DFT results

La$_4$Al$_4$Ge$_6$Si$_{12}$O$_{13}$ (No. 71) by r²SCAN → shear modulus of elasticity 80 GPa, elastic modulus (E) 195 GPa
zinc nickel aluminum oxide (ZnNiAl$_4$O$_8$) (No. 216) by r²SCAN+U → calculated energy gap 3.2 eV
AgTaSi$_2$O$_7$(100) (No. 100) by r²SCAN → E$_{surf}$ 1.1 J/m2
KYHf$_3$CN$_4$ (No. 160) by r²SCAN → ρ 8.82 g/cm³, energy above the lowest-energy combination of other phases 48 meV per atom, cohesive energy E$_c$ 6.63 eV per atom
Ta4C3SCl (P3m1) by r²SCAN → total magnetic moment per atom 0.0 μB/atom
intermetallic Li$_4$Pd$_3$Pt (No. 187) by r²SCAN → bulk elastic modulus 97 GPa
α-SnO by PBE0 → ΔE$_f$ -1.2 eV per atom; vs measured: formation enthalpy -285.8 kJ/mol (romarchite)
Pb4Bi3 (R-3), (11-20) surface by r²SCAN+rVV10 → work function 4.0 eV
Re8RuOs (Amm2), wavelength: 633, thickness: 10 by r²SCAN → smallest principal value of ħω_p 4.57 eV, principal plasma energy ratio ħω_p,mid/ħω_p,max 0.78, reflectivity at 633 nm 54 %, −ε′/ε″ (633 nm) 0.00, lightness in CIE L*a*b* colour space 79, a* 0.00
Co3Ge2Si (P-6) by r²SCAN → V/N 13 Å³/atom
platinum iodide (PtI$_2$) (No. 64), temperature: 300 by r²SCAN+rVV10 → four-phonon scattering rate of heat-carrying phonons normalized to their total rate at 300 K (Boltzmann equation, r2SCAN functional) 11.4 %, cutoff MFP giving half of the total lattice thermal conductivity at 300 K by the BTE with the r2SCAN meta-GGA 36.0 nm
lithium vanadium oxide (LiVO$_2$) (No. 12), temperature: 300 by Boltzmann equation in the hybrid HSE06 (remark: without scattering by spins) → HSE06-BTE ⟨κ$_l$⟩ at 300 K 9.62 W m⁻¹ K⁻¹, smallest principal value of the HSE06 BTE lattice thermal conductivity tensor at 300 K 5.13 W m⁻¹ K⁻¹, ratio of maximum to minimum directional lattice thermal conductivity at 300 K from the Boltzmann transport equation with HSE06 2.39
Li$_{21}$Cr$_6$Mn$_2$Si$_{16}$H$_2$F$_{17}$ (No. 139) by r²SCAN → ΔE$_f$ -1.8 eV per atom
vanadium fluoride (VF$_2$) (No. 31) by r²SCAN+U → ρ 3.87 g/cm³, energy above the lowest-energy combination of other phases 22 meV per atom; vs measured: VF2 (P42/mnm): density 3.96 g/cm³ (293 K)
intermetallic Sc$_3$Zr$_3$CoIn$_2$ (No. 189) by PBEsol → shear modulus of elasticity 41 GPa, elastic modulus (E) 106 GPa
Be$_2$ThB$_2$O$_7$ (No. 31) by r²SCAN+rVV10 → ΔE$_f$ -3.1 eV per atom
AlN (P42/mnm) by HSE06 → V/N 11 Å³/atom; vs measured: AlN (P63mc): volume 10.43 Å³/atom (diffraction)
scandium zirconium nitride (Sc$_3$ZrN$_3$) (No. 8), (101) facet by PBEsol → E$_{surf}$ 1.6 J/m2
yttrium sulfide (Y$_3$S$_4$) (No. 139), spin-orbit: if heavy by r²SCAN → 300 K resistivity of 8-nm-wide square nanowires from r2SCAN, corrected for spin-orbit interaction where applicable 45.8 μΩ cm
NbVO5 (Cc) by r²SCAN+U → calculated energy gap 2.7 eV
Cs$_4$ZnGa$_2$SnTe$_8$ (No. 3) by r²SCAN → total magnetic moment per atom 0.0 μB/atom
Na$_4$Tl$_4$Al$_6$Si$_6$O$_{24}$BrF (No. 146) by HSE06 → phonon thermal conductivity along a at 300 K from the BTE with HSE06 force constants 1.29 W m⁻¹ K⁻¹, lattice contribution to the thermal conductivity along b at 300 K (Boltzmann transport, HSE06 hybrid functional) 1.29 W m⁻¹ K⁻¹, lattice part of the thermal conductivity parallel to c at 300 K (Boltzmann transport theory, HSE06 hybrid DFT) 1.26 W m⁻¹ K⁻¹, κ-weighted median phonon MFP (HSE06, BTE, 300 K) 10.0 nm, directionally averaged lattice thermal conductivity κ$_L$ of the isotopically pure crystal at 300 K from the HSE06 phonon BTE 1.28 W m⁻¹ K⁻¹, Γ$_{4ph}$/Γ$_{total}$ of heat-carrying modes (300 K, BTE, HSE06) 18.7 %
(PH$_4$)Cl·3HF (No. 1) by HSE06 → calculated E$_g$^dir 6.25 eV
CaTa2O6 (P42/mnm) by r²SCAN → ΔE$_f$ -3.2 eV per atom
cesium rubidium cadmium telluride (CsRbCd$_3$Te$_4$) (No. 46), (010) facet by r²SCAN+rVV10 → E$_{surf}$ 0.3 J/m2
LiLa2Lu5Pd4 (P4/mmm) by r²SCAN → V/N 24 Å³/atom
intermetallic V$_2$Mo(01$\bar{1}$2) (No. 164) by r²SCAN → E$_{surf}$ 3.0 J/m2
CdGaPS (No. 160) by r²SCANh (remark: without LO-TO splitting) → highest phonon wavenumber at q = 0 (without LO–TO splitting) 347 cm⁻¹
cobalt titanium nitride (CoTiN$_2$) (No. 122) by r²SCAN → shear modulus of elasticity 53 GPa, elastic modulus (E) 143 GPa
scandium zirconium nitride (Sc$_3$Zr$_2$N$_5$) (No. 12) by PBEsol → room-temperature resistivity 11 μΩ cm
Sr2SnO4 (Cmce) by ensemble Monte Carlo (on r²SCAN's valleys corrected by HSE06) (remark: with imaginary phonons left out) → drop in electron drift velocity from its peak to its value at twice the peak field 25 %, maximum electron drift velocity 1.88 10⁷ cm/s, electric field to reach 90% of the maximum electron drift velocity 480 kV/cm, electron mobility parallel to the electric field (Monte Carlo) 76 cm²/Vs, electron peak-velocity field 660 kV/cm, average energy per electron in an electric field of 100 kV/cm 0.046 eV
lithium cadmium tin antimonide (Li$_6$Cd$_5$SnSb$_4$) (No. 82), (210) facet by r²SCAN+rVV10 → work function 4.3 eV